compound & space group & lab value & functional & remark & result \\
\hline
monoclinic Ba$_{2}$PdAu & P2$_{1}$/m & - & DFT-r2SCAN & - & bulk modulus K 33 GPa \\
C4H20B20Te4 & P-1 & - & r2SCAN+rVV10 & - & mean C Bader volume 10.8 Å^3; mean H Bader volume 10.9 Å^3; mean B Bader volume 5.9 Å^3; mean Te Bader volume 38.4 Å^3 \\
trigonal Rb$_{3}$Ca$_{2}$CdF$_{9}$ & P-3m1 & - & DFT-r2SCAN & - & energy offset between the first and second valence bands 0.00 eV \\
BaSrNiO4 & I4mm & - & r2SCAN+U & - & bare plasma frequency ω$_{pl}$ 1.93 eV; root-mean-square Fermi velocity 1.77 ×10⁵ m/s; ρλ 28.7 ×10⁻¹⁶ Ω m²; ħω_p,min 1.21 eV; maximum plasma frequency 2.21 eV; resistivity–mean free path product along the best axis 24.9 ×10⁻¹⁶ Ω m² \\
monoclinic PdAuSn$_{4}$ & P2$_{1}$/c & - & DFT-r2SCAN & - & calculated band gap in the presence of spin-orbit coupling 0.00 eV \\
hexagonal Y$_{3}$Pd$_{2}$Zn$_{3}$ & P-62m & - & DFT-r2SCAN & - & free-carrier plasma energy without interband screening 3.72 eV; lowest bare plasma energy over all polarisations 2.94 eV; lowest-energy plasmon 13.08 eV; Q$_{LSP}$ (−ε′/ε″) at 633 nm 0.57; α$_{s}$ (opaque sample) 35 %; luminous transmittance T$_{lum}$ for a 10 nm thin film 34 % \\
trigonal AlTiTaO$_{6}$ & P-31c & - & r2SCAN shifted to the HSE06 gap & - & threshold energy for direct absorption of 1 per micrometer 4.31 eV; calculated excess of the optical onset over the energy gap 0.33 eV; threshold energy for direct absorption of 10 per micrometer 4.50 eV; direct-transition absorption coefficient α(589 nm) 0.00 per μm; ideal solar cell efficiency for a 0.5 μm thick absorber with direct absorption only 0.0 % \\
monoclinic Cs$_{2}$LiCl$_{3}$ & C2/c & - & r2SCAN+rVV10 & - & DOS effective mass m$_{d}$* of the conduction band 0.43 m_0; effective density of states for electrons at T = 300 K 7e+18 per cm³; energy offset of the second conduction band from the first 0.44 eV; hole effective mass m$_{p}$* 4.0 m_0; m$_{h}$* (DOS) 9.1 m_0; valence band effective density of states N$_{v}$ at 300 K 6.9e+20 per cm³ \\
SmGa2 & P6/mmm & formation enthalpy = -221.1 kJ/mol (high-temperature direct synthesis calorimetry) & DFT-r2SCAN & - & E$_{form}$ -0.81 eV atom⁻¹ \\
DyNi2B2 & C2/c & - & DFT-r2SCAN & metallic, and in good metals electrons carry most of the heat & Wiedemann–Franz estimate of the electron thermal conductivity in PBEsol at 300 K 17 W/m·K; Pugh's ductility index (B/G) 2.39; compressional wave velocity 5.71 km s⁻¹; transverse speed of sound 2.96 km s⁻¹; average elastic wave velocity v$_{m}$ 3.31 km s⁻¹; Θ$_{D}$ 431 K; theoretical minimum κ$_{L}$ 1.2 W/m·K \\
rhombohedral NiBr$_{3}$ & R-3 & - & r2SCAN+U+rVV10 & - & shortest Ni–Br bond length 2.47 Å \\
cubic Rb$_{4}$Mn$_{3}$SnCl$_{12}$ & Im-3m & - & r2SCAN+U+rVV10 & - & net spin moment 0.00 μB/atom \\
tetragonal LiHg$_{2}$AlS$_{4}$ & I-4 & - & DFT-HSE06 & - & calculated bandgap energy 2.46 eV \\
rhombohedral Ca$_{3}$VCl$_{8}$ & R-3m & - & r2SCAN+U+rVV10 & - & mean Bader charge on calcium atoms 1.59 e; mean Bader charge on vanadium atoms 1.45 e; mean Bader charge on chlorine atoms -0.78 e \\
orthorhombic V$_{3}$CP & Pnma & - & DFT-r2SCAN & - & mean Bader charge on vanadium atoms 1.12 e; mean Bader charge on carbon atoms -1.74 e; mean Bader charge on phosphorus atoms -1.63 e \\
orthorhombic Sc$_{2}$PdSe & Cmcm & - & DFT-r2SCAN & - & CIELAB lightness L* 66; CIE 1976 a* coordinate 5; CIELAB b* (+ yellow, − blue) 0.00; CIE 1976 a,b chroma 5 \\